DFT results

Mg2ZnCl6 (C2/m), +1% biaxial strain in the (001) plane by MACE-MPA-0+D3(BJ) (machine-learned potential) -> cell volume per atom 21.9 Å^3/atom
CoRuSi2 (P4mm) by PET-OMat-S (machine-learned potential) -> cell volume per atom 12.4 Å^3/atom
ZnGeN2 (P3m1) by DFT (LDA) (remark: without LO-TO splitting) -> highest phonon wavenumber at q = 0 (without LO–TO splitting) 787 cm⁻¹ [experimental value: ZnGeN2 (Pna21): highest zone-centre phonon = 785.9 cm⁻¹ (single crystal, polarized micro-Raman)]
SrZn2Sb2 (P-3m1), at 2 GPa by DFT-PBEsol -> a 4.432 Å, cell parameter along the c axis 7.484 Å, theoretical density 6.025 g cm⁻³, average nearest-neighbour interatomic distance 2.778 Å, shortest Sr–neighbor distance in the first coordination shell 3.251 Å, maximum first-shell Sr–neighbour separation r_max 3.251 Å [experimental value: SrZn2Sb2 (P-3m1) at ambient pressure: a = 4.503, c = 7.721 Å (polycrystal)]
zinc blende indium(III) nitride by PBE+SOC -> theoretical band gap 0.00 eV [experimental value: band gap = 0.61 eV (zincblende, direct)]
AgAu2In3 (P3m1), on the lattice of CuAu2In3 by DFT-PBEsol -> theoretical band gap 0.00 eV
Mg3ZnSi2O8 (R-3m) by DFT-PBEsol -> formation energy -2.60 eV atom⁻¹
ScCoO3 (P4mm), at 3 GPa by DFT-r2SCAN -> net spin moment 0.40 μ_B/atom